- hexagonal lithium peroxide (P6$_{3}$/mmc, no. 194), +2% biaxial (11$\bar{2}$0) strain at constant perpendicular cell length: DFT-LDA calculated band gap 2.0 eV; vs measured: unstrained LiO (P63/mmc): optical gap 3.0 eV (powder, 295 K, UV/Vis diffuse reflectance)
- ordered In$_{0.2}$Al$_{0.4}$Ga$_{0.4}$As (Imm2, no. 44): r²SCAN+SOC effective mass of electrons 0.08 mₑ
- ordered In$_{0.4}$Al$_{0.6}$As$_{0.6}$P$_{0.4}$ (R3m, no. 160), at 4.5 GPa: DFT (r2SCAN) (remark: without LO-TO splitting) highest phonon wavenumber at q = 0 (without LO–TO splitting) 479 cm^-1
- Si$_{5}$C (I$\bar{4}$m2, no. 119), (001)-plane biaxial strain: +2.25%: WC calculated band gap 0.0 eV
- calcium manganese oxide (CaMn$_{3}$O$_{6}$) (R3, no. 146): r²SCAN50 calculated band gap 6.4 eV
- La-Y-Pt compound LaYPt$_{2}$ (Amm2, no. 38), (001)-plane biaxial strain: +0.8%: DFT (r2SCAN) mean atomic volume 24 Å³/atom
- ordered SnS$_{0.5}$Se$_{1.5}$ (Pmn2$_{1}$, no. 31): rev-vdW-DF2 (remark: doubtful: the gap is so narrow that the bands may be inverted) directional harmonic mean hole mass ⟨1/m$_{h}$*⟩⁻¹ 0.841 mₑ
- diindium pentatelluride (I4/m, no. 87), (001)-plane biaxial strain: -1.5%: DFT (r2SCAN) strain-induced change in total energy 1.773 meV atom⁻¹, avg. in-plane stress (+ = tension) -0.563 GPa